When CeTb$_{3}$N$_{4}$ [P2/c, #13] is calculated with r²SCAN, the average volume per atom is 15 Å³ per atom.
When Ca$_{5}$Ge$_{5}$Si$_{2}$ [C2/m, #12] is calculated with r²SCAN, the average volume per atom is 23 Å³ per atom.
We ran r²SCAN on Ti$_{2}$NbMo [C2/m, #12] and found that its average volume per atom is 17 Å³ per atom.
We ran r2SCAN+U on SrCaMnTiO6 [P4mm] and found that its average volume per atom is 11 Å³ per atom.
We ran r²SCAN on ScMoAl2 [Immm] and found that its average volume per atom is 17 Å³ per atom.
When Rb$_{3}$KMg$_{2}$Cl$_{8}$ [P-3m1, #164] is calculated with r2SCAN+rVV10, the average volume per atom is 32 Å³ per atom.
When LaNi$_{2}$In$_{5}$ [Immm, #71] is calculated with r²SCAN, the average volume per atom is 21 Å³ per atom.
We ran r²SCAN on CdO [P63/m] and found that its average volume per atom is 20 Å³ per atom. In the lab, CdO (Fm-3m) shows a volume of 12.95 Å³/atom (diffraction).
We ran r2SCAN+rVV10 on Tl$_{4}$PoSe$_{5}$ [I4/m, #87] and found that its average volume per atom is 28 Å³ per atom.
When Mn2CrV3(PO4)6 [P1] is calculated with r2SCAN+U, the average volume per atom is 12 Å³ per atom.
We ran r2SCAN+rVV10 on Ca(HSeO$_{4}$)$_{2}$·H$_{2}$O [P2$_{1}$/c, #14] and found that its average volume per atom is 11 Å³ per atom.
When YBC [C2/m] is calculated with r²SCAN, the average volume per atom is 14 Å³ per atom.